the In5P2As2Sb(100) surface (I-4m2, #119) (6.5 Å slab) was studied in GGA-PBE, where its valence band maximum below the vacuum level equals 4.63 eV.
Within GGA-PBE, the Fe3C2(110) surface (I4/mmm, #139) (6.0 Å slab) is found to have a work function φ of 4.95 eV.
Within GGA-PBEsol, the ordered RuGa0.5Al0.5(110) surface (P4/mmm, #123) (8.4 Å slab) is found to have an average nearest-neighbor distance of 2.559 Å, a geometric slab thickness excluding atomic radii of 6.541 Å and a min. internuclear distance of 2.541 Å.
Within BLYP, the wolframite indium orthotantalate(010) surface (P2/c, #13) (11.6 Å slab) (remark: doubtful: it includes the strain energy of another functional's geometry) is found to have a γ_surf of 0.56 J m-2.
Hf2Nb2C2PN (I4/mmm, #139) was studied in r²SCAN, where its atomic volume equals 13.0 Å3/atom.
S substituting for N in Nb2CN (Imm2) (1 in 8) was studied in GGA-PBE, where its N(E) within ~0.4 eV of EF equals 0.482 states/eV per atom.
A (11-20) surface slab of ordered Hf0.5Zr0.5 (around 8 Å in thickness) was studied in GGA-PBEsol (remark: doubtful), where its N(E) within ~0.2 eV of EF equals 0.922 states/eV per atom.
When undoped ZnS (cubic, F-43m) is measured, the band gap is 3.68 eV (298 K). Within HSE06@PBE, the neutral sulfur self-interstitial in zinc(II) sulfide (Cm, #8) (30 atoms per supercell) is found to have a computed largest energy gap near the Fermi level of 2.461 eV and a computed E_gap (HOMO-LUMO) of 2.461 eV.
the δ-Ni2Al3(10-10) surface (P-3m1, #164) (10.5 Å slab) was studied in GGA-PBEsol, where its work function φ equals 4.53 eV.
Experimentally, bulk RbCl (Fm-3m) has a band gap of 8.5 eV. Within LDA, the rock-salt rubidium chloride(001) surface (Fm-3m, #225) (13.1 Å slab) is found to have a computed direct gap Eg,dir of 4.589 eV.
A germanium-on-gallium substitution in ordered In0.5Ga0.5Se (P-3m1, #164) (1-in-8 doping, with -1.2% equibiaxial strain parallel to (0001)) was studied in PBE+D3(BJ) (remark: doubtful: the moment doesn't fit the electron count, so bands are partly filled on this k-mesh), where its computed E_gap (HOMO-LUMO) equals 0.000 eV.
Within GGA-PBE, the ordered Hf0.5Zr0.5N(110) surface (P4/mmm, #123) (6.9 Å slab) is found to have a work function φ of 2.19 eV.
the wurtzite cadmium(II) telluride(10-10) surface (P63mc, #186) (4.0 Å slab) was studied in revPBE (remark: doubtful: it includes the strain energy of another functional's geometry), where its γ_surf equals 0.10 J m-2.
Li4ZnCd3P4 (P-43m, #215) was studied in GGA-PBE, where its longitudinal wave velocity of the polycrystalline aggregate equals 5.087 km s⁻¹, its polycrystalline transverse sound velocity equals 3.055 km s⁻¹ and its Debye temperature derived from elastic moduli equals 381.5 K.
Within GGA-PBEsol, the Sc2InN3(10-10) surface (P-3m1, #164) (5.6 Å slab) is found to have a work function φ of 2.96 eV.
Within GGA-PBE, the BaCuP(11-20) surface (P63/mmc, #194) (8.5 Å slab) is found to have an EA of 2.37 eV.